DFT results

Within DFT (PBEsol), SrBe2N2 (1 0 0) (space group #140) (d_slab = 8.4 Å) is found to have a surface energy σ of 2.25 J m⁻².

A 2D sheet of ZrSnSe4 was studied in optB86b-vdW, where its WF equals 6.07 eV.

Ru4RhAl5 (space group #123) was studied in DFT (PBEsol), where its elastic tensor component C33 equals 351.9 GPa, its elastic tensor component C44 equals 129.4 GPa, its ν_H equals 0.275, its longitudinal acoustic velocity (polycrystalline average) equals 6.781 km s⁻¹, its isotropic aggregate V_S equals 3.777 km s⁻¹ and its θ_D from elastic constants equals 530.4 K.

Within DFT (r2SCAN), MgBeSi2As4 (space group I-4) is found to have a formation enthalpy of -0.32 eV atom⁻¹.

AgCu6 (1 1 0) (space group #71) (d_slab = 4.2 Å) was studied in hybrid DFT (HSE06) (remark: doubtful), where its average DOS within approximately ±0.2 eV of the Fermi level equals 0.268 states/eV per atom.

Mn2Ga5 (1 0 0) (space group #127) (d_slab = 8.7 Å) was studied in hybrid DFT (HSE06), where its average DOS within approximately ±0.2 eV of the Fermi level equals 0.428 states/eV per atom, its near-E_F spin polarization equals -20.49 % and its largest on-site spin moment equals 4.068 μ_B.

Within DFT (r2SCAN), Si substituting for C (next to 3 Nb and 3 V) in TaNb4VC3 (space group P3m1) (1 in 12) is found to have a cell length a of 3.128 angstrom, a lattice parameter c of 14.71 angstrom, an average of the 6 shortest interatomic distances from the doping site of 2.337 angstrom and a per-atom volume change ΔV/V_0 of 2.171 %.

Ni at the Cu position (NiCu) in Au5CuBi (space group #123) (1/4 substitution) was studied in r2SCAN+rVV10, where its average DOS within approximately ±0.4 eV of the Fermi level equals 0.392 states/eV per atom.

Within HISS, Ti2PdCu2Zn2 (space group #166) is found to have a calculated E_g of 0.00 eV.

A sheet of InRhF6 (space group C2/m) (3 layers) was studied in optB88-vdW, where its electron affinity χ equals 6.00 eV.

Experiment gives GaTaO4 (P2/c) a = 4.592, b = 5.569, c = 4.965 Å (powder, Rietveld refinement, on the paper's own axes). wolframite-type GaTaO4 (space group P2/c) was studied in hybrid DFT (HSE06), where its cell length a equals 4.596 angstrom, its lattice parameter b equals 5.572 angstrom, its lattice parameter c equals 4.963 angstrom and its angle β between the conventional lattice vectors a and c equals 90.40 deg.

The (110) surface of BaMg3 (space group Fm-3m) (5.5 Å film) was studied in DFT (r2SCAN) (remark: doubtful), where its average DOS within approximately ±0.2 eV of the Fermi level equals 0.887 states/eV per atom.

Within SOGGA, Ni at the Cu position (NiCu) in CsCu4S3 (space group #123) (1/16 substitution) is found to have an average DOS within approximately ±0.4 eV of the Fermi level of 0.545 states/eV per atom, a near-E_F spin polarization of -5.07 %, a total magnetic moment per cell of 1.274 μ_B and a largest on-site spin moment of 0.613 μ_B.

Within hybrid DFT (HSE06), RuRh3 (space group #221) (remark: doubtful: it includes the strain energy of another functional's geometry) is found to have a formation enthalpy of 0.06 eV atom⁻¹.

CaMgIn (1 0 0) (space group #62) (d_slab = 7.7 Å) was studied in hybrid DFT (HSE06), where its calculated E_g equals 0.00 eV.

The (100) surface of Na2TlNbO4 (space group I-42m) (8.8 Å film) was studied in DFT (r2SCAN), where its ionization energy equals 6.34 eV.